DFT results

| crystal | symmetry | case | lab value | functional | remark | result |
|---|---|---|---|---|---|---|
| Hf5 Sn3 | P63/mcm, no. 193 | - | volume 21.79 Å³/atom (diffraction) | PBE+D3 | - | volume per atom 21.5 Å^3/atom |
| monoclinic hafnium dioxide | P21/c, no. 14 | - | formation enthalpy -1140 kJ/mol (monoclinic, 298 K) | GGA-PBEsol | - | formation energy per atom -3.59 eV per atom |
| magnesium tetraboride | Pnma, no. 62 | - | volume 9.04 Å³/atom (diffraction) | LAK | - | volume per atom 8.9 Å^3/atom |
| strontium gallium sulfide | Fddd, no. 70 | with r2SCAN cell and atomic positions | - | r2SCAN0 | - | theoretical minimum direct energy gap 4.92 eV |
| CdI2-type manganese diiodide | - | - | MnI2 (P-3m1): band gap 4.4 eV (film, 1 layer, scanning tunnelling microscopy and spectroscopy) | r2SCAN+D4 | - | theoretical band gap 2.51 eV |
| zirconium(III) chloride | P63/mcm, no. 193 | - | - | LDA | - | μ_spin(Zr) 0.00 μB |
| beta-sulfate of potash | - | - | a = 7.489, b = 10.073, c = 5.763 Å (orthorhombic beta-K2SO4 (olivine type), powder X-ray diffraction, on the paper's own axes) | revPBE | - | cell length a 7.818 Å; lattice parameter b 6.013 Å; unit-cell parameter c 10.596 Å |
| alpha-tricadmium diarsenide | I41/acd, no. 142 | - | volume 25.36 Å³/atom (100 K, diffraction) | SCAN | - | volume per atom 25.6 Å^3/atom |
| layered monoclinic germanium(IV) sulfide | - | - | formation enthalpy -125 kJ/mol, or -0.431 eV per atom (at 298 K, by fluorine bomb calorimetry) | revPBE+D3 | - | formation energy per atom -0.34 eV per atom |
| LiZnN | F-43m | - | a = 4.877 Å (fluorite type) | LAK | - | cell length a 4.924 Å |
| zircon-type thulium orthophosphate | - | - | formation enthalpy -1965 kJ/mol (powder, 298.15 K, oxide-melt solution calorimetry) | GGA-PBE | - | formation energy per atom -3.04 eV per atom |
| B1 potassium iodide | - | - | KI (Fm-3m): highest zone-centre phonon 101 cm⁻¹ (film, far-infrared transmission) | BEEF-vdW | without LO-TO splitting | maximum zone-center phonon frequency (no LO-TO splitting) 94 cm^-1 |
| ZrSiS | P4/nmm | - | - | LAK | - | compressional wave velocity vp 7.11 km/s; S-wave velocity VS 4.30 km/s; Debye temperature θD 539 K |
| α-magnesium dihydride | - | - | formation enthalpy -0.26 eV/atom (298.15 K) | HSEsol | - | formation energy per atom -0.25 eV per atom |
| VMoO5 | P4/n | - | optical gap 0.9 eV (direct allowed plot, lower of two edges, photoacoustic spectroscopy) | LAK | - | theoretical minimum direct energy gap 1.57 eV |
| La1 Pt1 | Cmcm, no. 63 | with r2SCAN cell and atomic positions | formation enthalpy -199 kJ/mol (298 K, high temperature calorimetry) | RPA | - | formation energy per atom -1.12 eV per atom |
| CuB2O4 | I-42d | - | - | r2SCAN+U | - | μ_spin(Cu) 0.73 μB |
| sillenite-type Bi12TiO20 | - | with r2SCAN cell and atomic positions | - | QSGW | - | theoretical minimum direct energy gap 5.06 eV |
| C15 YIr2 | Fd-3m | - | volume 17.75 Å³/atom (diffraction) | PET-OMATPES (a learned potential that was trained on r2SCAN), at its own relaxed structure and not DFT's | - | volume per atom 17.9 Å^3/atom |
| copper iron disulfide | I-42d, no. 122 | - | longitudinal speed of sound 4.72 km/s (tetragonal chalcopyrite, ceramic, 300 K, ultrasonic 5 MHz transducer), transverse speed of sound 2.536 km/s (tetragonal chalcopyrite, ceramic, 300 K, ultrasonic 5 MHz transducer), Debye temperature 294 K (chalcopyrite) | rev-vdW-DF2 | - | compressional wave velocity vp 4.94 km/s; S-wave velocity VS 2.23 km/s; Debye temperature θD 286 K |
| Ga1 Gd4 S9 Sb1 | Aea2, no. 41 | - | - | RPBE | - | μ_spin(Gd) 6.90 μB |
| hexagonal Ce3Al | - | - | a = 7.04, c = 5.45 Å (hexagonal) | HSE06 | - | cell length a 7.151 Å; unit-cell parameter c 5.453 Å |
| rhombohedral BFO | - | - | C11 215 GPa (by acoustic pump-probe spectroscopy, on a single crystal) | vdW-DF3-opt2 | - | G (polycrystalline average) 38.0 GPa; polycrystalline Young's modulus E 102 GPa; polycrystalline Poisson's ratio ν 0.350; elastic modulus C11 219 GPa; elastic modulus C12 130 GPa; elastic modulus C13 58.8 GPa |
| blythite (Mn5Si3O12) | - | - | - | r2SCAN0 | - | theoretical minimum direct energy gap 3.99 eV |